First-principles data

According to HSE06 hybrid DFT, AlIn5P4As2 (space group P3m1) (remark: doubtful: it includes the strain energy of another functional's geometry) has a formation energy from the elements of -0.38 eV atom⁻¹. At the HSE06+D3(BJ) level, InHgBr4 (space group P-1) (at the lattice parameters of HgGaBr4) shows a calculated smallest direct gap of 3.429 eV and a harmonic average of the effective mass of holes over crystal directions of 1.058 m_e. According to DFT (PBEsol), Ag3PS4 (space group I-42m) has a volume of 20.8 Å³/atom. In the lab, Ag3PS4 (Pmn21) shows a volume of 21.32 Å³/atom (diffraction). At the SevenNet-0 (machine-learned potential) level, Al12Ru3Fe (space group Amm2) (biaxially strained by -1.5% in the (001) plane) shows an E_strain of 2.632 meV/atom and a direction-averaged in-plane stress σip (positive for tension) of -1.690 GPa. According to CHGNet 0.3.0 (machine-learned potential), CuF2 (space group I4/mmm) (remark: not the ground state) has a volume of 10.7 Å³/atom. In the lab, CuF2 (P21/c) shows a volume of 11.45 Å³/atom (diffraction). According to PBEsol+SOC, In2Co2Rh4BC (space group I4/mmm) has a density of electronic states g(E) within roughly 0.2 eV on either side of the Fermi level of 0.588 states/eV per atom, a highest spin magnetic moment among all atomic sites of 0.468 Bohr magnetons and a largest absolute orbital contribution to an atom's magnetic moment of 0.058 Bohr magnetons. At the HSE06 hybrid DFT level, Zr3B2 (space group P4/mbm) shows a density of electronic states g(E) within roughly 0.2 eV on either side of the Fermi level of 0.798 states/eV per atom, a Hill-averaged shear modulus GH of 81.38 GPa, a Hill Young's modulus EH of 207.6 GPa, an elastic constant C11 of 264.0 GPa, an elastic constant C12 of 103.3 GPa and an elastic constant C13 of 107.1 GPa. According to HSE06 hybrid DFT, SnHgCd2Te4 (space group P1) has a calculated smallest direct gap of 1.395 eV and a harmonic average of the effective mass of holes over crystal directions of 0.384 m_e. According to evGW0@r²SCAN, Ta2BaSe2S4 (space group Cm) (P = 0.5 GPa) has a calculated smallest direct gap of 2.184 eV. At the MACE-MPA-0 (machine-learned potential) level, TlNaO (space group Pmmn) (remark: doubtful: it relaxed to a cell whose proportions differ from the given one's by over 8%) shows a Hill-averaged shear modulus GH of 11.25 GPa, a Hill Young's modulus EH of 27.63 GPa, a Poisson's ratio (Voigt–Reuss–Hill average) of 0.228, a longitudinal sound speed in the polycrystalline material of 2.292 km/s, an isotropic aggregate VS of 1.361 km/s and a Debye temperature (elastic) of 159.7 K. At the WC level, NaCN (space group Cc) (at 0.5 GPa) (remark: doubtful) shows a harmonic average of the effective mass of holes over crystal directions of 3.146 m_e. At the LDA (VWN) level, ZnSiN2 (space group P-6m2) shows a calculated VBM–CBM gap of 0.00 eV.